Within hybrid DFT (HSE06), Ir on the Sb site in SnSb2Te4 [R-3m] (1 out of 8) is found to have a calculated largest Eg near the Fermi energy of 0.488 eV and a calculated occupied-unoccupied gap of 0.488 eV. Within TASK, ZnBa2O2Cl2 [C2/m] is found to have a calculated largest Eg near the Fermi energy of 5.824 eV and a calculated occupied-unoccupied gap of 5.824 eV. Ti8Sr5Ba3O24 [P4/mmm] was studied in rSCAN, where its calculated largest Eg near the Fermi energy equals 2.171 eV and its calculated occupied-unoccupied gap equals 2.171 eV. As measured, Sb2Te3 (R-3m) has a band gap of 0.28 eV. tellurantimony (Sb2Te3) was studied in M08-SO, where its calculated largest Eg near the Fermi energy equals 2.040 eV and its calculated occupied-unoccupied gap equals 2.040 eV. Within DD-RSH-CAM, P on the Al site in rhombohedral AlBiO3 [R3c] (1 out of 8) is found to have a calculated largest Eg near the Fermi energy of 3.477 eV and a calculated occupied-unoccupied gap of 3.477 eV. In experiments on FeSi2 (Cmce), the band gap is 0.85 eV (β, direct). Within DSH, FeSi2 [Cmce] is found to have a calculated largest Eg near the Fermi energy of 1.436 eV and a calculated occupied-unoccupied gap of 1.436 eV. Experimentally, undoped BeO (P63mc) has a band gap of 10.5 eV (300 K, average over anisotropy). Within DFT (r2SCAN), a neutral O vacancy defect in BeO [Pm-3n] (supercell of 48 atoms) is found to have a calculated largest Eg near the Fermi energy of 3.790 eV and a calculated occupied-unoccupied gap of 3.790 eV. Within hybrid DFT (HSE06), In on the Cd site (site 3 of 3) in ordered Mg0.25Cd0.75Te [Pm] (1 out of 12) is found to have a calculated largest Eg near the Fermi energy of 1.218 eV and a maximum local spin moment of 0.160 μ_B. Within DFT (r2SCAN), Rh on the Fe site in FeLa2LiO6 [R-3] (1 out of 4) (remark: not the ground state) is found to have a calculated largest Eg near the Fermi energy of 0.377 eV and a calculated occupied-unoccupied gap of 0.175 eV. Within r²SCAN+D3(BJ)-ATM, P on the Te site in TaAg3Se2Te2 [Cmm2] (1 out of 8) is found to have a calculated largest Eg near the Fermi energy of 1.387 eV and a calculated occupied-unoccupied gap of 0.000 eV. Ga on the B site in Al2BAs3 [I-4m2] (1 out of 5) was studied in DFT (r2SCAN), where its calculated largest Eg near the Fermi energy equals 1.358 eV and its calculated occupied-unoccupied gap equals 1.358 eV. Cu on the Ag site in AgP3O8 [C2/m] (1 out of 4) was studied in vdW-DF3-opt2, where its calculated largest Eg near the Fermi energy equals 2.235 eV and its calculated occupied-unoccupied gap equals 2.235 eV. Within hybrid DFT (HSE06), BiCaO3 [R3] is found to have a calculated largest Eg near the Fermi energy of 3.195 eV and a calculated occupied-unoccupied gap of 3.195 eV. ZnHgMg2Te4 [P3m1] was studied in DD-RSH-CAM, where its calculated largest Eg near the Fermi energy equals 1.475 eV and its calculated occupied-unoccupied gap equals 1.475 eV. Within DFT-PBEsol, a neutral F vacancy defect (site 3 of 5) in AgBaF5 [P-1] (supercell of 28 atoms) (remark: doubtful: a label or description may not fit the structure that was computed) is found to have a calculated largest Eg near the Fermi energy of 3.588 eV and a calculated occupied-unoccupied gap of 0.033 eV. Within GW (G0W0@r²SCAN), ordered HfS0.6Se1.4 [P3m1] is found to have a calculated largest Eg near the Fermi energy of 1.096 eV and a calculated occupied-unoccupied gap of 1.096 eV. When undoped ZrSiO4 (amorphous) is measured, the band gap is 6.0 eV. Within HSE12s, Re on the Zr site in scheelite-type ZrSiO4 (1 out of 8) (remark: doubtful) is found to have a calculated largest Eg near the Fermi energy of 3.289 eV. A neutral Ge antisite on the Te site (site 8 of 8) in Ge2Bi3SbTe8 [P1] (supercell of 28 atoms) was studied in vdW-DF-cx, where its calculated largest Eg near the Fermi energy equals 0.412 eV and its calculated occupied-unoccupied gap equals 0.000 eV. Within DFT-PBEsol, As substituting for S (site 2 of 6) in Mg3Cd4S6Se [Cm] (1 in 12) (remark: doubtful: it relaxed to a cell whose proportions differ from the given one's by over 8%) is found to have a calculated largest Eg near the Fermi energy of 0.991 eV and a calculated occupied-unoccupied gap of 0.295 eV. TiGeO4 [P21212] was studied in mBJ, where its calculated largest Eg near the Fermi energy equals 3.415 eV and its calculated occupied-unoccupied gap equals 3.415 eV. Experimentally, undoped MgSiAs2 (I-42d) has a band gap of 1.83 eV. Within DD-r²SCANH, Ru on the Mg site in chalcopyrite MgSiAs2 (1 out of 10) is found to have a calculated largest Eg near the Fermi energy of 1.289 eV, a calculated occupied-unoccupied gap of 1.289 eV, a total magnetization of the cell of 2 μ_B and a maximum local spin moment of 1.276 μ_B. Within r²SCAN+D3(BJ), Zr on the Bi site (site 4 of 5) in Bi5SbTe9 [P3m1] (1 out of 15) (remark: doubtful: the moment doesn't fit the electron count, so bands are partly filled on this k-mesh) is found to have a calculated largest Eg near the Fermi energy of 0.652 eV and a calculated occupied-unoccupied gap of 0.000 eV. Within DFT (LDA), a neutral S vacancy in H3SBr [R3m] (35-atom cell) is found to have a calculated largest Eg near the Fermi energy of 3.935 eV and a calculated occupied-unoccupied gap of 3.935 eV. S on the O site (next to 1 Ga and 1 Ta) in TaGaBa4O8 [Cmmm] (1 out of 24) was studied in PBE0, where its calculated largest Eg near the Fermi energy equals 5.117 eV and its calculated occupied-unoccupied gap equals 5.117 eV.